[HSE06+D3] skippenite (Bi2Se2Te) (R-3m), +1.2% uniaxial strain along [0001]: onset of strong absorption (10 per μm) = 1.839 eV, reflectance at 589 nm = 52.97 %, refractive index at 589 nm = 5.914, extinction coefficient at 589 nm = 1.580, refractive index at 193 nm = 0.913, extinction coefficient at 193 nm = 1.611
[SevenNet-0 (machine-learned potential)] BaAg2GeSSe3 (Cm), -1.5% uniaxial strain along [100]: energy relative to the unstrained cell = 0.306 meV/atom, uniaxial stress, positive in tension = -0.247 GPa
[r²SCAN] FeGe2 (I4/mcm), -1.5% uniaxial strain along [001]: calculated band gap = 0.00 eV; vs observed: unstrained FeGe2 (I4/mcm): band gap 0 eV (metallic, no gap)
[LAK] NiRuSi3W (R3m) (remark: doubtful: it includes the strain energy of another functional's geometry): energy of formation = -0.05 eV/atom
[PET-OMat-S (machine-learned potential)] AlB2-type B2Ta: volume = 9.2 Å³/atom; vs observed: volume 8.81 Å³/atom (diffraction)
[MACE-MPA-0 (machine-learned potential)] V5RhZn2 (P-4m2): volume = 13.5 Å³/atom
[HISS] CoNi6Zr (P4/mmm): density of states within about 0.2 eV of the Fermi level = 0.166 states/eV per atom, spin polarisation near the Fermi level = -14.62 %, largest spin moment on one atom = 2.479 μB
[r²SCAN+D3(BJ)] Pt2Se3TaTe3 (Cm), at 8 GPa: density of states within about 0.2 eV of the Fermi level = 0.464 states/eV per atom
[GFN1-xTB (tight binding)] Ge7Si (P-4m2): volume = 24.0 Å³/atom
[rSCAN] Pt2TiW (Cmmm): energy of formation = -0.60 eV/atom
[GGA-PBEsol] Al6Ta (C2/m) (remark: without LO-TO splitting): top optical phonon = 332 cm-1
[r²SCAN] Ba2GeO6Zr (P4/mmm), P4/mmm order with 33% unlike pairs: calculated band gap = 2.26 eV
[mBJ] CdGa4S7 (C2/c): calculated smallest direct gap = 2.298 eV
[r²SCAN+D3(BJ)] cubic NO2 (Im-3): onset of strong absorption (10 per μm) = 4.211 eV, reflectance at 589 nm = 10.63 %, refractive index at 589 nm = 1.968, extinction coefficient at 589 nm = 0.000, refractive index at 193 nm = 1.737, extinction coefficient at 193 nm = 1.799
[r²SCAN-L] Pd2Sn (P6_3/mmc): volume = 17.1 Å³/atom
[HSE06+D3(BJ)] CFI3 (Pnma), at 6 GPa (remark: doubtful): mean electron mass = 1.14 m_e
[HSE06] Co2Fe2Si (R-3m): net moment = 1.73 μB/atom
[GGA-PBEsol] AlIn5N4P2 (P3m1), +2% uniaxial strain along [11-20]: density of states within about 0.4 eV of the Fermi level = 0.099 states/eV per atom, energy relative to the unstrained cell = 1.906 meV/atom, uniaxial stress, positive in tension = 1.873 GPa
[AM05] SrPb4Se4S (Immm), -1% biaxial strain in the (100) plane: calculated smallest direct gap = 0.933 eV
[r²SCAN] Cs3H3MoO3 (R3), +1% uniaxial strain along [1-100]: energy relative to the unstrained cell = 0.144 meV/atom, uniaxial stress, positive in tension = 0.301 GPa
[LDA] Au4Ba2InSi3 (P-4m2): energy of formation = -0.54 eV/atom
[GGA-PBEsol] CGaTi2 (R3m): density of states within about 0.2 eV of the Fermi level = 0.322 states/eV per atom, mean Fermi velocity = 4.468 10⁵ m/s, shear modulus (Hill average) = 111.3 GPa, Young's modulus (Hill average) = 267.3 GPa, elastic constant C11 = 318.9 GPa, elastic constant C12 = 75.99 GPa
[LDA] Se (C2221), -2% uniaxial strain along [010] (remark: doubtful: it relaxed to a cell whose proportions differ from the given one's by over 8%): hole mass (harmonic mean over directions) = 0.538 m_e, energy relative to the unstrained cell = 0.543 meV/atom, uniaxial stress, positive in tension = -0.424 GPa; vs observed: unstrained Se (trigonal, P3121): hole mass 1.4 m_e (density-of-states)
[LDA] AlGaH2Pb2Sn2 (P3m1): density of states within about 0.4 eV of the Fermi level = 0.263 states/eV per atom
[r²SCAN] Nb2Ni (I4/mcm): energy of formation = -0.17 eV/atom
[HSE06] Pt4In3Ge (I4/mmm): energy of formation = -0.45 eV/atom
[r²SCAN] AlAsB5P5 (P3m1): volume = 13.3 Å³/atom
[HSE06] Hf4Ru3Zn (P4/mmm): volume = 17.1 Å³/atom
[GGA-PBEsol] NiAs-type NbS, at 2.5 GPa: volume = 14.9 Å³/atom; vs observed: NbS (P63/mmc) at ambient pressure: volume 15.42 Å³/atom (diffraction)
[vdW-DF-C09] Au4Mg3Mn (I4/mmm): density of states within about 0.2 eV of the Fermi level = 0.337 states/eV per atom, spin polarisation near the Fermi level = -14.15 %, largest spin moment on one atom = 3.839 μB
[GGA-PBEsol] CdMg3S3Se3Zn2 (Cm): mean electron mass = 0.17 m_e
[r²SCAN] CoSn5U (P4/mmm) (remark: doubtful): volume = 23.0 Å³/atom